Computed values

Calculations on Al2Co2RhRuTi2 in P-4m2, tetragonal with PET-OMat-S (machine-learned potential) yield a bulk modulus of 192 GPa. With PET-OMAD-S (machine-learned potential), we obtain for Br6HgSbTl in P312, trigonal a bulk modulus of 17 GPa. With HSE06, we obtain for BeCu2I4 in I-42m a bulk modulus of 22 GPa. With PBEsol, we obtain for Ir2MgSc4 in R-3m, rhombohedral a bulk modulus of 109 GPa. Calculations on AgKO2 in C2/m, monoclinic with vdW-DF2 yield a bulk modulus of 42 GPa. Calculations on AgSbTe2 in Cmmm, orthorhombic with SOGGA yield a bulk modulus of 67 GPa. Experiment gives AgSbTe2 (rocksalt (B1), disordered Ag/Sb, Fm-3m) a bulk modulus of 45 GPa (powder, 300 K, high-pressure X-ray diffraction). With SevenNet-l3i5 (machine-learned potential), we obtain for Hf3Zn5 in Pmmm, orthorhombic a bulk modulus of 103 GPa. With PET-OMat-S (machine-learned potential), we obtain for F6SrV in Fm-3m, cubic (using the SrMoF6 cell parameters) a bulk modulus of 31 GPa.